Computed values

According to r2SCAN+rVV10, P$_4$S$_7$ (space group P2$_1$/c, no. 14) has a V/N of 23.8 A^3/atom. According to DFT (r2SCAN), Hf5N4 (space group I4/m) has a calculated electronic band gap of 0.00 eV. At the DFT (r2SCAN) level, Cs2P2S6 (space group Immm) shows a crystal density of 2.74 g cm⁻³ and an atomisation energy per atom of 3.42 eV/atom. At the DFT (r2SCAN) level, a neutral N vacancy in Mg$_4$N$_{20}$ReTi$_{15}$ (space group P4/m, no. 83) shows a vacancy-induced Δμ$_{tot}$ of 0.00 μB. As measured, Fe2MgO4 (spinel, Fd-3m) has a bulk modulus of 170.5 GPa (300 K, powder XRD equation of state). According to DFT (r2SCAN), Fe$_2$MgO$_4$ (space group Cmcm, no. 63) has an incompressibility of 189 GPa. According to DFT (r2SCAN), MoO$_{12}$Sc$_6$ (space group R$\bar{3}$, no. 148) has a V/N of 11.3 A^3/atom. At the DFT (r2SCAN) level, NScZr$_2$ (space group R3m, no. 160) shows a V/N of 17.5 A^3/atom. At the DFT (r2SCAN) level, B$_2$C$_4$CsN (space group Amm2, no. 38) shows a crystal density of 3.04 g cm⁻³, a ΔE vs. competing phases of 35 meV per atom, an atomisation energy per atom of 6.48 eV/atom and a total DOS at the Fermi energy of 0.02 per eV per atom. According to r2SCAN+rVV10, ScAlSe3 (space group Pnma) has a calculated electronic band gap of 1.84 eV. Experimentally, In2O3 (Ia-3) has a band gap of 2.7 eV (cubic bixbyite, single crystal, photoemission). At the GW (G0W0 from HSE06) level, bixbyite In$_2$O$_3$ (start: HSE06) shows a calculated electronic band gap of 3.38 eV. At the r2SCAN+U level, Ca$_6$Mo$_5$O$_{24}$V (space group P$\bar{1}$, no. 2) shows a modulus of elasticity in shear of 39 GPa and a Young's modulus of elasticity of 102 GPa. As measured, CdTe (cubic, F-43m) has a density of 5.87 g/cm³ (300 K). As measured, CdTe (β, F-43m) has a cohesive energy of 2.08 eV per atom (298 K). At the r2SCAN+rVV10 level, CdTe (space group P4$_2$/mnm, no. 136) shows a crystal density of 5.47 g cm⁻³, a ΔE vs. competing phases of 55 meV per atom and an atomisation energy per atom of 2.38 eV/atom. According to hybrid DFT (HSE06), FrMgSb (space group P4/nmm) has a calculated lowest direct bandgap of 1.42 eV and a calculated E$_g$ (with SOC) of 1.12 eV. At the DFT (r2SCAN) level, tau-boride Al$_3$B$_6$Ni$_{20}$ shows a V/N of 9.6 A^3/atom. At the DFT (r2SCAN) level, In$_4$Sr$_5$ (space group C2/m, no. 12) shows a crystal density of 4.41 g cm⁻³, a ΔE vs. competing phases of 35 meV per atom, an atomisation energy per atom of 2.55 eV/atom and a total DOS at the Fermi energy of 0.72 per eV per atom. At the r2SCAN+rVV10 level, InNbO$_3$ (space group R$\bar{3}$, no. 148) shows a crystal density of 5.05 g cm⁻³, a ΔE vs. competing phases of 87 meV per atom and an atomisation energy per atom of 5.90 eV/atom. According to DFT (r2SCAN), B$_{14}$Ca$_6$O$_{42}$TcZr$_7$ (space group P1, no. 1) (remark: the magnetic order is undecided) has a maximum local magnetic moment of 1.22 μB, a μ_0M_s of 0.01 T and an E(lowest non-FM order) − E(FM) of 0.0 meV per magnetic atom. According to DFT (r2SCAN), Hg$_3$Os$_4$Zr$_6$ (space group I4/mmm, no. 139) has a formation energy per atom of -0.43 eV/atom. At the r2SCAN+rVV10 level, PbTiSnO6 (space group Pca21) shows a magnetic moment per atom of 0.00 μB/atom. At the DFT (r2SCAN) level, STaTi (space group Pmmn, no. 59) shows a V/N of 16.0 A^3/atom. At the r2SCAN+rVV10 level, a Cu interstitial defect in Hg$_5$Li$_{10}$PbSn$_4$Te$_{20}$ (space group I222, no. 23) shows a total magnetic moment of the cell with one extra Cu atom relative to the pristine cell of 0.00 μB. According to DFT (r2SCAN), a (301) slab of Si$_2$VZr$_2$ (space group P4/mbm, no. 127) has a vacuum work function of 3.92 eV. According to DFT (r2SCAN), ordered Nd$_2$Te$_{0.5}$Se$_{2.5}$ (space group I$\bar{4}$, no. 82) has an incompressibility of 57 GPa. At the r2SCAN+rVV10 level, KBeSb (space group P4/nmm) shows a modulus of elasticity in shear of 17 GPa and a Young's modulus of elasticity of 44 GPa.